| Crystal | Symmetry | System | Theory | Remark | Highest Γ-point phonon frequency [cm⁻¹] | measured |
|---|---|---|---|---|---|---|
| TiHfCN | P4/mmm, no. 123 | - | SevenNet-0 (machine-learned potential) | without LO-TO splitting | 602 | - |
| 3R-silver indium oxide | - | at 20 GPa | PBEsol | without LO-TO splitting | 709 | AgInO2 (3-layer polytype, R-3m) at ambient pressure: highest zone-centre phonon 614 cm⁻¹ (powder, Raman) |
| CdCl2-type CdBr2 | R-3m | +4.5% uniaxial strain along [11-20] | PBE+D3(BJ) | without LO-TO splitting | 157 | - |
| Li$_2$CuSb | F-43m, no. 216 | +2% uniaxial strain along [111] | PBEsol | without LO-TO splitting | 366 | - |
| pyrite-type ruthenium diselenide | - | at 1.5 GPa | PET-OMAD-S (machine-learned potential) | without LO-TO splitting | 277 | - |
| AlWCN | P3m1, no. 156 | - | PBEsol | without LO-TO splitting | 760 | - |
| Ti$_4$Mo$_2$CN | P-3m1, no. 164 | - | SevenNet-0 (machine-learned potential) | doubtful: it relaxed to a cell whose proportions differ from the given one's by over 8%; without LO-TO splitting | 570 | - |
| Li2AuIn | F-43m | - | PBEsol | without LO-TO splitting | 356 | - |
| ordered InP$_{0.5}$Sb$_{0.5}$ | P3m1, no. 156 | - | PET-OMAD-S (machine-learned potential) | without LO-TO splitting | 289 | - |
| zinc-blende InP | F-43m | +2% uniaxial strain along [111] | PBEsol | without LO-TO splitting | 293 | unstrained InP (zinc blende, F-43m): highest zone-centre phonon 302 cm⁻¹ (confocal micro-Raman) |
| InAl$_2$P$_2$As | I-4m2, no. 119 | - | GFN1-xTB (tight binding) | without LO-TO splitting | 389 | - |
| cristobalite-type boron phosphate | - | - | PBEsol | without LO-TO splitting | 1098 | - |
| ordered Ti$_{0.5}$Zr$_{0.5}$Ni | Fm-3m, no. 225 | - | r²SCAN | without LO-TO splitting | 229 | - |
| hcp cadmium | - | at 3 GPa | PBEsol | without LO-TO splitting | 111 | - |
| AuAg2Pd | P-6m2 | - | PBEsol | without LO-TO splitting | 197 | - |
| RhPtAl2 | P4/mmm | - | PBEsol | without LO-TO splitting | 390 | - |